C4H8N2NiO6 (P21/c): calculated and measured properties

Volume. Calculations give 10.09 Å³/atom with r2SCAN+U+rVV10. Experiment gives 10.49 Å³/atom (233 K, diffraction).